First-principles data

- Ni<sub>5</sub>Cu (11-20) [P-6m2], 7.4 Å thin film: PBEsol density of states within about 0.2 eV of the Fermi level 1.529 states/eV per atom, spin polarisation near the Fermi level -76.69 %, largest spin moment on one atom 0.787 μB
- ScV<sub>2</sub>Ga<sub>4</sub> [I4/mmm]: WC density of states within about 0.2 eV of the Fermi level 0.516 states/eV per atom
- Nb5Se4 [I4/m], Ga substituting for Nb (7-fold site), 1 in 15: r²SCAN+D3(BJ)-ATM density of states within about 0.4 eV of the Fermi level 0.484 states/eV per atom
- Ru7Co [P-6m2], Fe substituting for Ru (site 4 of 4), 3.57% Fe: r2SCAN density of states within about 0.4 eV of the Fermi level 0.875 states/eV per atom, spin polarisation near the Fermi level -5.20 %, net spin moment of the cell 8.7 μB, largest spin moment on one atom 2.892 μB
- Y5ZrSb6 [C2/m], (010) surface, 12.8 Å film: r2SCAN mean distance to the nearest neighbour 3.003 Å, distance between the film's outermost nuclei 11.07 Å, shortest distance between two atoms 2.938 Å
- TiRhCu [I4mm]: PET-OMat-S (machine-learned potential) volume 14.1 Å³/atom
- Ca2Mg3Ga [R-3m]: HSE06 density of states within about 0.4 eV of the Fermi level 0.512 states/eV per atom, shear modulus (Hill average) 22.71 GPa, Young's modulus (Hill average) 55.66 GPa, elastic constant C11 64.93 GPa, elastic constant C12 18.99 GPa, elastic constant C13 16.35 GPa
- WIr<sub>8</sub> (001) [I4/mmm], 3.8 Å thin film: PBEsol (remark: doubtful) density of states within about 0.2 eV of the Fermi level 1.646 states/eV per atom
- HgSb2 [I41/amd], (110) surface, 4.1 Å film: HSE12s electron affinity 3.52 eV
- NaNiO<sub>2</sub> (sodium nickelate) [Pmmn], (100) facet, 4.2 Å thin film: r²SCAN+rVV10 calculated band gap 0.28 eV
- RbNa<sub>2</sub>Bi (100) [Pmmn], 10.9 Å thin film: r²SCAN+rVV10 electron affinity 2.90 eV
- LiScI<sub>4</sub> [C2/m], 2D sheet, 4L: MS2 hole mass (harmonic mean over directions) 0.722 m_e
- SrTiO<sub>3</sub> (STO) [R-3], (10-11) facet, 13.3 Å thin film: HSE06 calculated band gap 4.76 eV; vs observed: bulk SrTiO3 (perovskite, Pm-3m): band gap = 3.3 eV
- MnAlGe (manganese aluminum germanide) [Pnma], (100) facet, 12.4 Å thin film: r²SCAN+rVV10 (remark: doubtful: it includes the strain energy of another functional's geometry) surface energy 1.76 J/m2
- Fe<sub>4</sub>Rh<sub>5</sub>Zn (110) [P4/mmm], 8.4 Å thin film: PBEsol work function 4.93 eV
- cubic perovskite strontium ferrate(IV) [Pm-3m], Sn<sub>Fe</sub> center, on 1 of 7 sublattice sites: r²SCAN+rVV10 density of states within about 0.4 eV of the Fermi level 0.122 states/eV per atom, spin polarisation near the Fermi level 17.53 %, net spin moment of the cell 24 μB, largest spin moment on one atom 3.305 μB
- SnGe<sub>7</sub>Se<sub>3</sub>Te<sub>5</sub> [Pm], neutral V<sub>Ge</sub> center (site 1 of 7), 32-atom cell, μ<sub>i</sub> = μ<sub>i</sub>(pure element): HSE06 (remark: doubtful: it includes the strain energy of another functional's geometry) formation energy 0.19 eV
- Pt<sub>12</sub>Ni<sub>3</sub>Cu [P4/mmm], Ag<sub>Pt</sub> center (site 3 of 5), 8.33% Ag-doped: LDA density of states within about 0.4 eV of the Fermi level 1.339 states/eV per atom, spin polarisation near the Fermi level -15.49 %, largest spin moment on one atom 0.553 μB
- Ta2NbW6Al3 [Immm]: LDA calculated band gap 0.00 eV
- PdNiIn<sub>3</sub> (11-20) [P-3m1], 8.9 Å thin film: LDA (remark: doubtful: it includes the strain energy of another functional's geometry) surface energy 1.24 J/m2
- Co<sub>3</sub>Ni<sub>2</sub> [R-3m]: EAM (force field) shear modulus (Hill average) 70.06 GPa, Young's modulus (Hill average) 185.8 GPa, elastic constant C11 300.7 GPa, elastic constant C12 129.4 GPa, elastic constant C13 104.6 GPa, elastic constant C33 323.0 GPa
- KMnCl<sub>3</sub> (potassium manganese chloride) [P4/mbm], (100) facet, 6.9 Å thin film: HSE06 (remark: not the ground state) net magnetic moment 1.00 μB/atom
- GaAl<sub>4</sub>As<sub>4</sub>Sb (100) [I-4m2], 8.2 Å thin film: HSE06 electron affinity 3.98 eV
- Ta<sub>2</sub>Ir<sub>2</sub>AlSb [Fdd2], neutral Ta<sub>Al</sub> center, 24-atom cell, μ<sub>i</sub> = μ<sub>i</sub>(pure element): PET-MAD-S 1.6 (machine-learned potential) formation energy 2.85 eV